HSE03 gives Cu3AsS4 in I-42m a volume per atom of 18.5 Å³/atom. Experimentally, Cu3AsS4 (Pmn21) has a volume of 18.46 Å³/atom (diffraction).

GGA-PBEsol predicts that CuV2Si in P4/mmm (in the V2CuAl lattice) (remark: doubtful) has a mean carrier speed at the Fermi energy of 3.655 10⁵ m/s.